Computed values

Crystal	Symmetry	System	Theory	Remark	Bulk elastic modulus [GPa]	experimental value
marcasite FeS2	Pnnm, no. 58	under an applied pressure of 4 GPa	r²SCAN	-	175	FeS2 (Pnnm): bulk modulus 146.5 GPa (powder, high-pressure X-ray diffraction)
hexagonal TaNiAs	P-62m, no. 189	-	GGA-PBEsol	-	213	-
tetragonal TiMo5Sb2	P-4m2, no. 115	-	GGA-PBEsol	-	224	-
monoclinic ordered In0.5Ga0.5S0.25Te0.75	Pm, no. 6	-	PET-MAD-S 1.6+D3(BJ) (machine-learned potential)	-	24	-
orthorhombic Ir6Zn3Al2Ga	Immm, no. 71	-	GGA-PBEsol	-	245	-
orthorhombic Ti2Zr2BiSb	Cmcm, no. 63	-	PET-OMat-S (machine-learned potential)	-	89	-
monoclinic MgCu2Ga2S5	Cm, no. 8	-	GGA-PBEsol	-	79	-
rhombohedral BiRhF6	R-3, no. 148	-	GGA-PBEsol	-	22	-
trigonal Hg6S3Se2Te	P31m, no. 157	-	Stillinger-Weber (force field)	-	57	-
tetragonal NbNi2Si2	I4/mmm, no. 139	-	HSE	-	212	-
Ga2Al3P4As	Imm2	-	GFN1-xTB (tight binding)	-	68	-
rhombohedral ordered Sc0.5In0.5N	R-3m, no. 166	-	PET-OMAD-S (machine-learned potential)	-	184	-
tetragonal Rb2ZnSiTe4	I-42m, no. 121	-	PET-OMAD-S (machine-learned potential)	-	19	-
SrMgAuGa	R3m	-	GGA-PBEsol	-	38	-
Zr2Ta2CoIrSi4	C222	-	GGA-PBEsol	-	183	-
rhombohedral Ga2O3	R3m, no. 160	-	r²SCAN	-	212	Ga2O3 (C2/m): bulk modulus 182.6 GPa (single crystal, resonant ultrasound spectroscopy)
tetragonal SrAg2P2	I4/mmm, no. 139	-	SevenNet-0 (machine-learned potential)	doubtful: the cell is unstable against strain in DFT	65	-
rhombohedral Ba2HgCu	R3m, no. 160	-	MACE-MPA-0 (machine-learned potential)	-	10	-
rhombohedral LaNiAl4Ge2	R-3m, no. 166	-	GGA-PBEsol	-	90	-
trigonal CaBePH	P3m1, no. 156	-	GGA-PBEsol	-	75	-
Zn4AlGa3P4O4	P1	-	GGA-PBEsol	-	99	-
CaYSb	P4/nmm	-	GGA-PBEsol	-	48	-
rhombohedral HgCd5S4Te2	R3, no. 146	-	GGA-PBEsol	-	51	-
trigonal Ga2BP3	P3m1, no. 156	-	GGA-PBEsol	-	100	-